First-principles data

- dimagnesium silicate (space group Fd-3m): r²SCANh calculated widest gap near the Fermi level 6.888 eV, calculated gap between filled and empty levels 6.888 eV; vs experimental value: Mg2SiO4 (forsterite, Pnma): band gap 8.4 eV (single crystal)
- HfTiSi2O8 (space group Pm), sulfur substituting for oxygen (S_{O}) (site 8 of 8), 1 out of 32: r²SCAN+D3(BJ)-ATM calculated widest gap near the Fermi level 2.293 eV, calculated gap between filled and empty levels 2.293 eV
- Sr3Ga3N5 (space group P-1), neutral vacant nitrogen site (Va_{N}) (site 2 of 5), 44-atom host supercell: HSE12 calculated widest gap near the Fermi level 1.252 eV, calculated gap between filled and empty levels 0.919 eV, net spin moment of the cell 1 μB, largest spin moment on one atom 0.082 μB
- Rb2Na2ThO4 (space group C2/m), calcium substituting for sodium (Ca_{Na}), 1 out of 6: r2SCAN calculated widest gap near the Fermi level 2.120 eV, calculated gap between filled and empty levels 0.000 eV
- ordered Cd0.25Zn0.75O (space group Pmm2), aluminum substituting for zinc (Al_{Zn}) (site 2 of 2), 1 out of 12: HSE06 calculated widest gap near the Fermi level 1.683 eV, calculated gap between filled and empty levels 0.000 eV; vs experimental value: Cd0.25Zn0.75O (alloy, P63mc): band gap 2.46 eV (film, near-band-edge luminescence)
- monoclinic lanthanum orthotantalate, hafnium substituting for lanthanum (Hf_{La}), 1 out of 4: HSE06 calculated widest gap near the Fermi level 4.813 eV, calculated gap between filled and empty levels 0.000 eV
- Cs2ThCl6 (space group Fm-3m), barium substituting for cesium (Ba_{Cs}), 1 out of 8: HSE06 calculated widest gap near the Fermi level 6.207 eV, calculated gap between filled and empty levels 0.000 eV, net spin moment of the cell 1 μB, largest spin moment on one atom 0.111 μB
- Cd4MnSe4Te (space group I-4): HSE06+SOC calculated widest gap near the Fermi level 1.371 eV, calculated gap between filled and empty levels 1.371 eV, largest spin moment on one atom 4.479 μB, largest orbital moment on one atom, in size 0.005 μB
- Ga2AlSb3 (space group Pmm2), Cd substituting for Ga (site 2 of 3), 1 in 8: r²SCAN+D3(BJ)-ATM calculated widest gap near the Fermi level 0.424 eV, calculated gap between filled and empty levels 0.000 eV
- MgCd2Zn3O6 (space group Pm), Cu substituting for Cd (site 1 of 2), 1 in 4: HSE06 calculated widest gap near the Fermi level 1.691 eV, calculated gap between filled and empty levels 1.691 eV, net spin moment of the cell 1 μB, largest spin moment on one atom 0.751 μB
- Cs2GeCl5Br (space group I4mm), selenium substituting for bromine (Se_{Br}), 1 out of 4: HSE06 (remark: doubtful) calculated widest gap near the Fermi level 1.560 eV
- BaSc2Se4O12 (space group P-1), bismuth substituting for selenium (Bi_{Se}) (site 2 of 2), 1 out of 8: PBEsol calculated widest gap near the Fermi level 3.854 eV, calculated gap between filled and empty levels 0.056 eV
- SrGaSiH (space group P3m1): PBE0 calculated widest gap near the Fermi level 1.628 eV, calculated gap between filled and empty levels 1.628 eV
- MgCd2Zn2O5 (space group I-4m2), neutral interstitial lithium (Li_{i}), 50-atom host supercell: SCAN+rVV10 calculated widest gap near the Fermi level 0.817 eV, calculated gap between filled and empty levels 0.000 eV
- K2FeCuC6N6 (space group P-1): PBEsol calculated widest gap near the Fermi level 3.397 eV, calculated gap between filled and empty levels 0.677 eV
- CsPbCl2Br (space group Cmmm): PBEsol+D3(BJ) calculated widest gap near the Fermi level 1.885 eV, calculated gap between filled and empty levels 1.885 eV; vs experimental value: CsPbCl2Br (alloy, Pnma): band gap 2.88 eV